formula & symmetry & theory & result & expt. \\
\hline
N$_{2}$H$_{8}$Cu$_{3}$P$_{4}$O$_{12}$F$_{4}$ & P2$_{1}$/c, monoclinic & r2SCAN+rVV10 & first-neighbor distance r(N–H) 1.02 angstrom; first-neighbor distance r(P–O) 1.49 angstrom; first-neighbor distance r(P–F) 1.56 angstrom; first-neighbor distance r(Cu–O) 1.88 angstrom & - \\
HgTeF$_{6}$ & P$\bar{3}$1c, trigonal & r2SCAN & ΔE$_{f}$ -1.89 eV per atom & - \\
Ba-Mg-Ni compound BaMg$_{3}$Ni & Pm$\bar{3}$m, cubic & r2SCAN & imaginary part of the dielectric constant due to interband transitions at 0.5 eV 19; imaginary part of the dielectric constant due to interband transitions at 0.75 eV 15; imaginary part of the dielectric constant due to interband transitions at 1 eV 7.8; imaginary part of the dielectric constant due to interband transitions at 1.25 eV 10; imaginary part of the dielectric constant due to interband transitions at 1.5 eV 11; imaginary part of the dielectric constant due to interband transitions at 2 eV 18 & - \\
RuIrP (ruthenium iridium phosphide) & F$\bar{4}$3m, cubic & r2SCAN & C11 540 GPa; C12 154 GPa; C44 45.2 GPa & - \\
Co-Ni-Ir compound Co$_{6}$Ni$_{3}$Ir & P2$_{1}$/m, monoclinic & r2SCAN & magnitude of the spin contribution to the cobalt magnetic moment in the presence of SOC 1.98 μB; magnitude of the spin contribution to the nickel magnetic moment in the presence of SOC 0.78 μB; magnitude of the spin contribution to the iridium magnetic moment in the presence of SOC 0.75 μB; net spin magnetisation including spin-orbit coupling 13.94 μB per formula unit & - \\
Ac2NSBr & #12 & r2SCAN+rVV10 shifted to the HSE06 gap & zero-frequency electronic refractive index 2.25; electronic part of the relative permittivity (ε$_{el}$) 5.08; optical constant n at 589 nm 2.36; birefringence Δn at long wavelengths 0.094; birefringence at 589 nm 0.133; direct optical absorption onset E$_{onset}$ at 1 μm⁻¹ 2.99 eV & - \\
V-Ni-Pt compound VNiPt & Pmmn, orthorhombic & r2SCAN & plasma frequency ω$_{p}$ 4.91 eV; v$_{F}$,rms 4.14 ×10⁵ m/s; resistivity–mean free path product (ρλ) 8.84 ×10⁻¹⁶ Ω m²; lowest Drude plasma frequency 1.94 eV; maximum plasma energy ħω_p 6.70 eV; ρλ along the most favorable axis 4.90 ×10⁻¹⁶ Ω m² & - \\
LaMg$_{3}$As$_{3}$ (lanthanum magnesium arsenide) & P6$_{3}$/mmc, hexagonal & GW (G₀W₀@r2SCAN) & computed E$_{g}$ (direct) 2.12 eV; VBM quasiparticle weight Z 0.76; quasiparticle weight at the conduction band minimum 0.78; computed band gap including spin-orbit coupling 1.37 eV; computed min. direct gap (incl. SOC) 2.09 eV & - \\
KAuPaTe$_{3}$ (potassium gold protactinium telluride) & Cmcm, orthorhombic & r2SCAN+rVV10 & E$_{hull}$ 0.0 meV per atom; E$_{coh}$ 4.14 eV per atom; mass density 7.26 g/cm³; spin-orbit-corrected formation energy per atom -0.949 eV per atom & - \\
Y-Bi compound Y$_{4}$Bi$_{3}$ & I$\bar{4}$3d, cubic & r2SCAN+rVV10 & mean Bader charge on yttrium atoms 1.43 e; mean Bader charge on bismuth atoms -1.91 e & - \\
Sc-Pd-Ga compound ScPd$_{9}$Ga$_{2}$ & P4/mmm, tetragonal & r2SCAN & g(E$_{F}$) 0.74 per eV per atom & - \\
Ba-In compound Ba$_{13}$In$_{2}$ & P$\bar{1}$, triclinic & r2SCAN & modulus of rigidity 5.3 GPa; Young's modulus E 13.4 GPa; Poisson ratio 0.26; mass density 3.85 g/cm³; modulus of hydrostatic compression 9.3 GPa; elastic anisotropy index Aᵁ 0.87 & - \\
PbN2Cl2 & #12 & r2SCAN+rVV10 & average volume of lead atoms by Bader partitioning 24.4 Å³; average volume of nitrogen atoms by Bader partitioning 19.0 Å³; average volume of chlorine atoms by Bader partitioning 33.6 Å³ & - \\
Ta-Fe-Pt compound TaFe$_{5}$Pt$_{6}$ & Cmmm, orthorhombic & r2SCAN & bulk modulus B$_{0}$ 224 GPa & - \\
GeS & P42/mnm & r2SCAN & conduction-band density-of-states effective mass 0.49 m0; electron effective density of states (Nc) at room temperature 8.7e+18 cm⁻³; energy difference between the first and second conduction bands 0.00 eV; m$_{h}$* 0.13 m0; m*$_{DOS}$,h 0.29 m0; valence band effective density of states N$_{v}$ at room temperature 3.9e+18 cm⁻³ & GeS (orthorhombic layered, Pnma): hole mass 1.59 m_e (along b, 77 K, ARPES) \\
6H-CdI$_{2}$ & P3m1, trigonal & r2SCAN shifted to the HSE06 gap + spin-orbit coupling & n(E ⊥ c) at 589 nm 2.36; n$_{c}$(589 nm) 2.33 & CdI2 (phase not stated): refractive index 2.7 (at 600 nm) \\